Calculated properties

Compound & Symmetry & Case & Method & Remark & Result & experimental value \\
\hline
ordered Cd0.4Hg0.6S0.2Te0.8 & Cm & ε_[010] = -1.6%, uniaxial & DFT (PBEsol) & - & E(ε) − E(0) 1.082 meV atom⁻¹; uniaxial stress (tension positive) -0.669 GPa & - \\
W2SnS3Se3 & Cm & - & DFT (LDA) & doubtful & directionally averaged hole effective mass (harmonic mean) 0.784 m_0 & - \\
Y2PdAg & P4/mmm & +1% equibiaxial strain in (110) & DFT (r2SCAN) & - & density of states within about 0.2 eV of the Fermi energy 0.725 states/eV per atom; E(ε) − E(0) 1.502 meV atom⁻¹; average in-plane normal stress (+ tensile, − compressive) 1.107 GPa & - \\
VSiC2 & R3m & - & DFT (PBEsol) & - & ρ_0λ averaged over transport directions 13.69 10⁻¹⁶ Ω m²; (ρλ)_ab 15.83 10⁻¹⁶ Ω m²; ρλ figure of merit for c-axis transport 10.78 10⁻¹⁶ Ω m²; Poisson's ratio ν_H in the Hill approximation 0.306; longitudinal wave speed c_L in a polycrystal 9.249 km s⁻¹; v_t (polycrystal) 4.889 km s⁻¹ & - \\
Ca5MgGe2O2 & Imm2 & - & DFT (PBEsol) & - & ΔE_f -1.5 eV per atom & - \\
W2Si & P-3m1 & - & r²SCAN+rVV10 & - & density of states within about 0.2 eV of the Fermi energy 0.588 states/eV per atom; average electron speed at the Fermi level 6.546 10⁵ m/s & - \\
PtCuAl2 & I-4m2 & - & SevenNet-l3i5 (machine-learned potential) & - & mean atomic volume 14 Å^3/atom & - \\
SnZnSe2 & R3m & - & rev-vdW-DF2 & - & softest optical mode frequency at q = 0 (negative if unstable) 34.98 cm⁻¹ & - \\
NbSi2C3 & I-4m2 & - & AM05 & - & ΔE_f 0.1 eV per atom & - \\
YAg5Sb & P4/mmm & - & hybrid DFT (HSE06) & doubtful: it relaxed to a cell whose proportions differ from the given one's by over 8%; without LO-TO splitting & highest-frequency Γ mode without LO–TO splitting 157 cm⁻¹ & - \\
AgMgRhH6 & F-43m & on the lattice of NaMgRhH6 & DFT (r2SCAN) & - & ⟨d_NN⟩ 1.814 Å; mean bond length between the Ag site and its 12 nearest neighbours 2.404 Å & - \\
HgO & P3221 & +4.5% biaxial strain in the (11-20) plane & HSE12s & - & calculated minimum direct band gap 3.005 eV & - \\
PdAu5 & Cmmm & - & BLYP & - & density of states within about 0.2 eV of the Fermi energy 0.311 states/eV per atom & - \\
La4Ga2Pb3Ge3 & C2 & - & hybrid DFT (HSE06) & - & ΔE_f -0.6 eV per atom & - \\
CoV2S6 & C2/m & on the lattice of MnV2S6 & HSE06+D3(BJ) & - & largest on-site spin moment 1.036 μ_B & - \\
titanium monotelluride & Pnma & - & DFT (LDA) & - & mean atomic volume 20 Å^3/atom & TiTe (P63/mmc): volume = 20.34 Å³/atom (diffraction) \\